Simulation summary

Calculations on Zn3CoO4 in Pmc21 with r2SCAN+U yield a bulk modulus K of 149 GPa.
Calculations on Li3PO4 in I-42m with HSE yield a computed band gap of 8.00 eV. As measured, Li3PO4 (Pnma) has an optical gap of 8.16 eV (single crystal, 293 K, optical absorption edge at K = 100 cm-1).
With r²SCAN, we obtain for CaNb3O8 in #8 a crystal density of 4.30 g/cm^3, an energy above the convex hull of competing phases of 96 meV per atom, a cohesive energy of 6.60 eV/atom and an electronic density of states at the Fermi level N(EF) of 0.09 per eV per atom.
Calculations on Ga2Ge7 in P-43m with r²SCAN yield an average volume per atom of 22.9 Å³ per atom.
With r²SCAN, we obtain for Ta2Fe4AlSi in #123 a computed band gap of 0.00 eV.
Calculations on K4MoO4 in #114 with r²SCAN yield a magnetization M of 0.00 Bohr magnetons per atom.
With r2SCAN+rVV10, we obtain for Cu2Ga2TaSe5 in #1 a crystal density of 6.54 g/cm^3, an energy above the convex hull of competing phases of 76 meV per atom, a cohesive energy of 4.18 eV/atom and an electronic density of states at the Fermi level N(EF) of 0.22 per eV per atom.
Calculations on FeO in #14 with r2SCAN+U yield a computed smallest direct gap of 1.31 eV.
Calculations on MoRu2Cu in #225 with r²SCAN yield an average volume per atom of 13.7 Å³ per atom.
With r2SCAN+rVV10, we obtain for Mn2VS3 in Pmmn a computed smallest direct gap of 0.66 eV.
Calculations on ScWRe2C3 in #156 with r²SCAN yield an average volume per atom of 11.2 Å³ per atom.
With r2SCAN+rVV10, we obtain for Cu2ZnSnO4 in #15 an average volume per atom of 12.2 Å³ per atom.
Calculations on Cr2FeP3 in #14 (double counting: fixed, bands: pbesol, kelvin: 600) with PBEsol+DMFT at 600 K with a fixed double counting, paramagnetic yield a DMFT gap in the paramagnetic phase of 0.0 eV, a DMFT mass renormalization of 2.24, a coefficient of the T-linear electronic heat capacity per formula unit in DMFT of 43.9 mJ/(mol K²), a largest PM-state long-lived site magnetic moment along one axis calculated with DMFT of 1.22 μ_B and a largest instantaneous local magnetic moment along one axis from DMFT of 2.25 μ_B.
With r2SCAN+U, we obtain for Mo2TcO8 in #12 a largest atom-resolved magnetic moment of 1.49 μ_B, a magnetisation μ0M of 0.00 T and an energy change from FM to the most stable non-FM ordering of -96.3 meV per magnetic atom.
With r2SCAN+DMFT at 600 K with a fixed double counting, we obtain for Li8Ba4Fe4Al4As11P in #35 (double counting: fixed, bands: r2scan, kelvin: 600) a spectral weight on magnetic ions normalised to the total at the poorer edge of the DMFT energy gap, assigned 0 if there is no gap or a broad band sets it of 0.00 %.
With r²SCAN, we obtain for InIrO in #148 a magnetization M of 0.00 Bohr magnetons per atom.
With r²SCAN, we obtain for BaCa2O3 in #63 a magnetization M of 0.00 Bohr magnetons per atom.
Calculations on K3As in #194 with r2SCAN+rVV10 yield a crystal density of 2.19 g/cm^3, an energy above the convex hull of competing phases of -95 meV per atom and a cohesive energy of 1.93 eV/atom. In experiments on it, the density is 2.14 g/cm³.
Calculations on perovskite SrCoO3 with r²SCAN yield a crystal density of 5.92 g/cm^3, an energy above the convex hull of competing phases of 94 meV per atom, a cohesive energy of 4.95 eV/atom and an electronic density of states at the Fermi level N(EF) of 0.54 per eV per atom. Experimentally, it has a density of 5.605 g/cm³ (perovskite, from unit-cell volume).
Calculations on Ni2SnRuO6 in #31 with r2SCAN+U+rVV10 yield a crystal density of 6.91 g/cm^3, an energy above the convex hull of competing phases of 56 meV per atom and an electronic density of states at the Fermi level N(EF) of 0.14 per eV per atom.
With r²SCAN, we obtain for CaAuAs in #194 a bulk modulus K of 69 GPa.
With r2SCAN+rVV10, we obtain for Bi2NiSiS6 in #1 a largest atom-resolved magnetic moment of 1.42 μ_B, a magnetisation μ0M of 0.00 T and an energy change from FM to the most stable non-FM ordering of -27 meV per magnetic atom.
With r2SCAN+DMFT at 600 K with J = 1.05 eV, paramagnetic, we obtain for CoMnN2 in #122 (j: 1.05, double counting: following, bands: r2scan, kelvin: 600) a DMFT gap in the paramagnetic phase of 0.0 eV.
With r²SCAN, we obtain for BaAuGaSe3 in C2/m an average volume per atom of 28.4 Å³ per atom.